BaTiOF4 (Pc); r²SCANh; volume per atom: 13.9 Å^3/atom; vs lab value: BaTiOF4 (Pbcm): volume = 14.02 Å³/atom (diffraction)
Ba2MoO5 (P212121), temperature: 300; r²SCAN+U; largest principal value of the r2SCAN+U BTE lattice thermal conductivity tensor at 300 K: 1.73 W/m·K; orientation-averaged κph at 300 K with all elements monoisotopic (Boltzmann transport, r2SCAN with a Hubbard U correction): 1.35 W/m·K; relative weight of four-phonon processes in the scattering of heat-conducting phonons at 300 K (r2SCAN+U Boltzmann transport): 7.0 %; thermal-conductivity-weighted median phonon mean free path Λ50 at 300 K (Boltzmann transport, r2SCAN with Hubbard U): 14.0 nm; a-axis lattice thermal conductivity κ_lat at 300 K (r2SCAN+U, phonon BTE): 1.16 W/m·K; b-axis lattice thermal conductivity κl at T = 300 K from Boltzmann transport theory at the r²SCAN+U level: 1.73 W/m·K